{"compound": "YSeO3F", "space_group": "P21/c", "method": "LDA", "remark": "doubtful: it includes the strain energy of another functional's geometry", "heat of formation [eV/atom]": -2.73}
{"compound": "Li5PbNb2O8", "space_group": "P2", "system": "near configuration", "method": "r2SCAN", "remark": "doubtful: a label or description may not fit the structure that was computed", "binding energy Eb of the defect pair (negative for attraction) [eV]": -2.183}
{"compound": "SrYPt2P2", "space_group": "P-3m1", "method": "HSE06", "remark": "doubtful: it includes the strain energy of another functional's geometry", "heat of formation [eV/atom]": -1.41}
{"compound": "MoFe4", "space_group": "P-1", "method": "CHGNet 0.3.0 (machine-learned potential)", "C44 [GPa]": 75.51, "ν_VRH": 0.394, "polycrystalline longitudinal elastic wave velocity vl [km/s]": 4.894, "speed of sound (shear waves, polycrystal) [km/s]": 2.050, "Debye characteristic temperature from elastic data [K]": 300.4}
{"compound": "YbPt2B", "space_group": "P6222", "system": "(11-20) face, slab thickness = 8.9 Å", "method": "PET-OMat-S (machine-learned potential)", "surface energy σ [J m-2]": 1.53}
{"compound": "Y2CF2", "system": "slab cut parallel to the (11-20) plane, ~7 Å thick, indexed on the ordered crystal's axes", "method": "HSE06", "calculated bandgap [eV]": 1.82}
{"compound": "Co5Al", "space_group": "P-62m", "system": "(10-10) face, slab thickness = 7.4 Å", "method": "PBEsol", "density of states within about 0.2 eV of the Fermi energy [states/eV per atom]": 1.141, "spin polarization near the Fermi level [%]": -58.14, "largest single-site spin moment (m_max) [Bohr magnetons]": 1.647}
{"compound": "RuNi", "space_group": "P3m1", "system": "(11-20) surface, 5.2 Å film", "method": "HSE06", "remark": "doubtful: it includes the strain energy of another functional's geometry", "surface energy σ [J m-2]": 1.97}
{"compound": "chalcopyrite AgGaS2", "space_group": "I-42d", "system": "W substituting for Ga, 1 in 10", "method": "MACE-MPA-0 (machine-learned potential)", "substitutional energy [eV]": 2.41}
{"compound": "RhPd8", "space_group": "I4/mmm", "method": "PET-OMat-S (machine-learned potential)", "minimum optical phonon frequency ω_min at the Γ point (imaginary modes negative) [cm-1]": 112.0}
{"compound": "CaSnO3", "space_group": "Pnma", "system": "Fe substituting for Sn, 1 in 8", "method": "CAM-B3LYP", "remark": "doubtful", "calculated widest band gap in the vicinity of the Fermi level [eV]": 4.375, "experiment": "undoped CaSnO3 (Pnma): optical gap = 4.44 eV (at an unstated temperature)"}
{"compound": "PrSn2", "space_group": "Cmmm", "method": "r2SCAN", "magnetic moment per atom [μB per atom]": 0.77}
{"compound": "spinel MnO2", "system": "substitutional Sb impurity at the Mn site, 1 in every 8 substituted", "method": "HSE06", "remark": "not the ground state", "calculated widest band gap in the vicinity of the Fermi level [eV]": 2.670, "calculated energy of the lowest unoccupied state relative to the highest occupied state [eV]": 0.000, "total spin magnetic moment of the cell [Bohr magnetons]": 20, "largest single-site spin moment (m_max) [Bohr magnetons]": 2.932, "experiment": "undoped MnO2 (pyrolusite, P42/mnm): band gap = 0.25 eV"}
{"compound": "Yb7Au3", "space_group": "P63mc", "method": "v2-sregTM", "density of states within about 0.4 eV of the Fermi energy [states/eV per atom]": 0.588}
{"compound": "La2Ni3Si2", "space_group": "C2/m", "system": "(100) surface, 9.5 Å film", "method": "r2SCAN", "surface energy σ [J m-2]": 1.17}
{"compound": "Rh4Co", "space_group": "C2/m", "system": "(001) face, slab thickness = 5.6 Å", "method": "SOGGA", "magnetic moment per atom [μB per atom]": 0.58}